Calculated properties

Compound; Symmetry; System; Theory; Remark; Result; experiment
4H-SnS₂; P6₃mc, no. 186; freestanding sheet, 2 layers; PBE+D3; -; calculated electronic band gap 1.4 eV; bulk SnS2 (4-layer polytype, P63mc): band gap 2.22 eV (optical absorption)
Ga3SbAs2; P3m1; neutral Sb vacancy (site 1 of 2), 48-atom cell; DFT (PBEsol); -; "average outward displacement of the defect's nearest neighbors -0.434 angstrom; largest displacement of a host atom 0.661 angstrom"; -
Co₄AlLiSe₈; F4̄3m, no. 216; neutral Va_Se (next to 1 Al and 3 Co), 28-atom cell; DFT (PBEsol); -; "average outward displacement of the defect's nearest neighbors -0.053 angstrom; largest displacement of a host atom 0.301 angstrom"; -
B3 ZnO (110); -; 9.7 Å film; DFT-LDA; -; EA 5.2 eV; ZnO (phase not stated): electron affinity 4.1 eV (from conduction band level relative to vacuum)
L12 FeNi₃; Pm3̄m, no. 221; -; DFT (PBE); -; "density of states within about 0.4 eV of the Fermi energy 0.848 states/eV per atom; electron spin polarization in an energy window around E_F -59.58 %; maximum local spin moment 2.959 Bohr magnetons"; ordered moment 2.97 μB (Cu3Au type, for Fe, ordered, neutron diffraction)
ordered Ga₀.₅Al₀.₅; R3̄m, no. 166; Si_Al, 1 in 16; DFT (PBE); doubtful; substitution energy 0.6 eV; -
GeSb2Se4; R-3m; (11-20) surface, 3.8 Å film; PET-OMAD-S (machine-learned potential); -; surface energy σ 0.0 J/m²; -
theta-CuAl₂; I4/mcm, no. 140; -; EAM (force field); -; cell volume per atom 15 A^3/atom; volume 14.96 Å³/atom (diffraction)
TaAs; P-6m2; C substituting for As, under +1.5% of biaxial strain in the (0001) plane, 25% C; PW91; -; density of states within about 0.4 eV of the Fermi energy 0.458 states/eV per atom; -
In2Ga3N5; R3m; neutral N vacancy (site 5 of 5), 30-atom cell; r2SCAN+rVV10; doubtful; "total magnetic moment per cell 0.125 Bohr magnetons; maximum local spin moment 0.011 Bohr magnetons"; -
Ag4LiZn3; Im-3m; -; PET-OMat-S (machine-learned potential); -; "VRH shear modulus G 21.25 GPa; E_VRH 58.38 GPa; maximum zone-centre phonon frequency ω_max of the modelled cell 324.5 cm^-1; mixing energy relative to AgZn and AgLi in the Pm3̄m structure -36.46 meV/atom; Poisson's ratio (Voigt–Reuss–Hill average) 0.373"; -
TaMoSe4; P-6m2; Bi substituting for Se (next to 3 Ta), 1 in 16; PET-OMAD-S (machine-learned potential); doubtful: it includes the strain energy of another functional's geometry; substitution energy 1.9 eV; -
ordered GaSe₀.₅S₀.₅; P3m1, no. 156; freestanding sheet, 1 layer; PBEsol+D3(BJ); doubtful; IP 5.7 eV; -
CaFCl (112̄0); P6₃/mmc, no. 194; 7.9 Å film; PBE+D3(BJ); doubtful: it includes the strain energy of another functional's geometry; surface energy σ 0.7 J/m²; -
ZnI2; P42/nmc; sheet, 2 layers; rVV10; -; EA 3.8 eV; -
WSeTe; P3̄m1, no. 164; -; rev-vdW-DF2; -; cell volume per atom 23 A^3/atom; -
CoCuSr₄N₄; C2/m, no. 12; -; MACE-MPA-0 (machine-learned potential); without LO-TO splitting; ω_max(Γ) 720 cm^-1; -
HfZr3Nb4N8; P-6m2; -; PET-MAD-S 1.6 (machine-learned potential); -; cell volume per atom 11 A^3/atom; -
YLaO₃ (112̄0); P3m1, no. 156; 5.7 Å film; HSE06@PBE; -; IP 5.0 eV; -
MnLiF₃; R3̄, no. 148; Ni_Li, 1 in 8; r2SCAN meta-GGA; -; "total magnetic moment per cell 1.074 Bohr magnetons; maximum local spin moment 4.598 Bohr magnetons"; -
Zn₂MgO₃; -; (010) surface slab, about 15 Å thick ({110} on the underlying cubic axes), with Cu for the outermost Zn; DFT (PBE); -; work function φ 5.7 eV; -
beta-Pd₃Mg (111); -; 4.5 Å film; DFT-LDA; -; work function φ 5.0 eV; -
ordered Zr₀.₅Ti₀.₅O₂ (100); P2₁, no. 4; 9.9 Å film; DFT (PBE); -; EA 4.7 eV; -
HfTi3; Imm2; -; r2SCAN meta-GGA; -; calculated electronic band gap 0.0 eV; -
Al₃ScO₆ (101̄0); P3̄m1, no. 164; 10.9 Å film; HSE06 hybrid DFT; -; IP 7.3 eV; -
LaAg2; Imma; (110) surface, 10.0 Å film; r2SCAN+SOC; doubtful: it includes the strain energy of another functional's geometry; surface energy σ 1.0 J/m²; -
InSc₆YN₈; Cmmm, no. 65; -; DFT (PBE); -; "lattice constant a 6.483 angstrom; lattice parameter b 9.209 angstrom; lattice constant c 6.486 angstrom"; -
Cu₂NiCo (100); I4̄m2, no. 119; 7.1 Å film; DFT (PBEsol); -; work function φ 4.8 eV; -
BiSbTe3; -; neutral Bi vacancy in a sheet, 20-atom cell; DFT (PBEsol); doubtful; work function φ 5.1 eV; -
Sn2SeS3; P-3m1; -; DFT-LDA; -; calculated electronic band gap 0.9 eV; -
PdPtGeSi (010); Pmc2₁, no. 26; 12.2 Å film; PW91; -; density of states within about 0.2 eV of the Fermi energy 0.378 states/eV per atom; -
WP2; Cmc21; (010) surface, 11.2 Å film; PET-OMAD-S (machine-learned potential); -; surface energy σ 1.4 J/m²; -